First-principles data

compound & space group & case & functional & remark & workfunction [eV] & measured \\
\hline
Li$_2$Mg & No. 63 & (100) surface plane, film 9.8 angstroms in thickness & PBE+D3(BJ) & - & 3.70 & - \\
CoAl & - & (110) film, about 10 Å thick, with Ti for the outermost Al & r2SCAN+rVV10 & - & 4.89 & - \\
Cs$_2$Pt$_3$S$_2$Se$_2$ & No. 42 & (110) surface plane, film 8.4 angstroms in thickness & DFT (PBE) & - & 4.09 & - \\
NiSi & Pmmn & (001) surface, 9.4 Å film & DFT (PBEsol) & - & 4.60 & NiSi (Pnma): work function = 4.84 eV (approximate value) \\
cubic zirconium mononitride & - & (110) surface plane, film 4.8 angstroms in thickness & WC & - & 3.10 & ZrN (Fm-3m): work function = 3.9 eV \\
HfWC & - & (11$\bar{2}$0)-oriented film, thickness ≈ 8 Å & DFT (PBE) & - & 3.49 & - \\
niobium diselenide & No. 194 & two-dimensional structure, number of layers: 2 & PBE+D3(BJ) & - & 5.55 & NbSe2 (P63/mmc): work function = 5.9 eV \\
CoCuSi$_4$ & No. 166 & (11$\bar{2}$0) surface plane, film 5.8 angstroms in thickness & DFT (PBE) & - & 5.02 & - \\
B20 MnSi & P213 & (001) surface, 4.5 Å film & RPBE & - & 4.12 & - \\
L12 CoPd$_3$ & - & (111) surface plane, film 6.7 angstroms in thickness & AM05 & - & 4.96 & - \\
Ga4AlSb5 & Imm2 & (100) surface, 6.5 Å film & DFT-LDA & doubtful & 4.79 & - \\
AlB2-type hafnium diboride & - & (11$\bar{2}$0) surface plane, film 4.7 angstroms in thickness & DFT (PBEsol) & - & 4.31 & HfB2 (P6/mmm): work function = 3.85 eV \\
CoNiAl$_2$ & No. 123 & (110) surface plane, film 4.1 angstroms in thickness & DFT (PBE) & - & 4.76 & - \\
ordered NiGe$_{0.5}$Si$_{0.5}$ & No. 4 & (001) surface plane, film 4.7 angstroms in thickness & DFT (PBE) & - & 4.53 & - \\
vanadium monoselenide & No. 194 & (10$\bar{1}$0) surface plane, film 15.8 angstroms in thickness & DFT (PBE) & - & 4.52 & - \\
Sr & Fm-3m & (001) surface, 9.0 Å film & DFT (PBE) & doubtful: the k-mesh, or the interpolation on it, may be too coarse & 2.48 & Sr (Fm-3m): work function = 2.74 eV (approximate, photoelectric threshold) \\
TiSnS$_4$ & No. 12 & two-dimensional structure, number of layers: 3 & DFT-LDA & - & 6.52 & - \\
Ti$_2$MoSi$_6$ & No. 21 & (001) surface plane, film 19.4 angstroms in thickness & DFT (r2SCAN) & - & 3.68 & - \\
dititanium oxide & - & (10$\bar{1}$0)-oriented film, thickness ≈ 10 Å & PBEsol+U & - & 3.80 & - \\
TiNbAlC & No. 164 & (10$\bar{1}$0) surface plane, film 10.6 angstroms in thickness & DFT (PBE) & - & 3.76 & - \\
MgHg2 & I4/mmm & (110) surface, 11.1 Å film & DFT (PBEsol) & - & 3.43 & - \\
ordered Ga$_{0.5}$In$_{0.5}$N & No. 166 & (10$\bar{1}$0) surface plane, film 5.4 angstroms in thickness & DFT (PBE) & - & 4.36 & - \\
Sb$_3$GaSe$_4$Te$_2$ & - & chlorine atom occupying a selenium lattice site (site 3 of 4) in a sheet, 1/8 substitution & DFT (r2SCAN) & doubtful & 4.42 & - \\
ordered PdGe$_{0.5}$Si$_{0.5}$ & No. 26 & (010) surface plane, film 6.3 angstroms in thickness & DFT-LDA & - & 4.54 & - \\